In the lab, KBr (Fm-3m) shows a formation enthalpy of -94.06 kcal/mol (298 K). We ran HSEsol on rock salt potassium bromide [Fm-3m, No. 225] and found that its ΔEf is -1.89 eV per atom.
When BaPtTe [P213, No. 198] is calculated with r²SCAN+rVV10, the G is 11 GPa and the Young's modulus of elasticity is 31 GPa.
We ran r²SCAN+rVV10 on YbIBr [I4/m, No. 87] and found that its volume per atom is 39.2 A^3/atom.
When Rb2AlF5 [P4/mmm] is calculated with HSE06, the calculated Eg (direct) is 8.22 eV, the calculated density is 3.28 g/cm3 and the energy above the lowest-energy combination of other phases is -17 meV per atom.
In the lab, TlTe (I4/mcm) shows a formation enthalpy of -45 kJ/mol (at 298 K, by electromotive force measurements). When TlTe [I4/mcm] is calculated with r²SCAN+rVV10, the ΔEf is -0.28 eV per atom.
When MgAuGa [P4/nmm, No. 129] is calculated with r2SCAN, the ΔEf is -0.36 eV per atom.
Measurements on CuNb2O6 (Pbcn) find a volume of 11.26 Å³/atom (diffraction). We ran r2SCAN on copper niobate [P21/c, No. 14] and found that its volume per atom is 11.5 A^3/atom.
When SrEu(HF2)2F2 [P4mm, No. 99] is calculated with r2SCAN, the volume per atom is 13.7 A^3/atom.